L10 AuCu [P4/mmm], +1% biaxial strain in the (001) plane
functional: EAM (force field)
atomic volume: 14.4 Å³/atom
measured: unstrained AuCu (P4/mmm): volume = 14.39 Å³/atom (diffraction)

zinc-blende CdS, +3% biaxial strain in the (111) plane
functional: SevenNet-l3i5 (machine-learned potential)
atomic volume: 27.0 Å³/atom
measured: unstrained CdS (F-43m): volume = 24.81 Å³/atom (diffraction)

BiNaS2 [P4/mmm], at 2 GPa
functional: LDA
atomic volume: 21.4 Å³/atom

MoHfSe4 [P-3m1]
functional: PBE+D3(BJ)
atomic volume: 21.8 Å³/atom

AlScO3 perovskite [Pnma]
functional: rigid-ion Morse (force field)
atomic volume: 9.5 Å³/atom
measured: volume = 9.30 Å³/atom (diffraction)

cubic perovskite CdCsF3
functional: PET-MAD-S 1.6 (machine-learned potential)
atomic volume: 17.9 Å³/atom

NiPd3Si8 [Pmmm]
functional: PBEsol
atomic volume: 15.2 Å³/atom

Ga7AlP3As5 [Cm], -3% uniaxial strain along [001]
functional: PBE
atomic volume: 22.2 Å³/atom

rock-salt YN
functional: PBEsol
atomic volume: 14.2 Å³/atom
measured: volume = 14.65 Å³/atom (diffraction)

zinc-blende GaN [F-43m]
functional: GFN1-xTB (tight binding)
atomic volume: 12.9 Å³/atom
measured: GaN (P63mc): volume = 11.52 Å³/atom (diffraction)

FeKSe2 [C2/c]
functional: PET-OMat-S (machine-learned potential)
atomic volume: 27.9 Å³/atom

ordered Ga0.75In0.25As [P-43m]
functional: PET-OMAD-S (machine-learned potential)
atomic volume: 24.1 Å³/atom

ordered Hf0.25Zr0.25Ti0.5O2 [P422], -4.5% uniaxial strain along [110]
functional: PBEsol
atomic volume: 10.2 Å³/atom

Ga3PAs2 [Cc], +2.25% biaxial strain in the (010) plane
functional: PET-OMat-S+D3(BJ) (machine-learned potential)
atomic volume: 22.7 Å³/atom

Li2NbBiO6 [R3], R3 order with 50% unlike pairs
functional: MACE-MPA-0+D3(BJ) (machine-learned potential)
atomic volume: 11.9 Å³/atom

CoFeB2 [Pmn2_1], -1.5% biaxial strain in the (010) plane
functional: PBEsol
atomic volume: 7.6 Å³/atom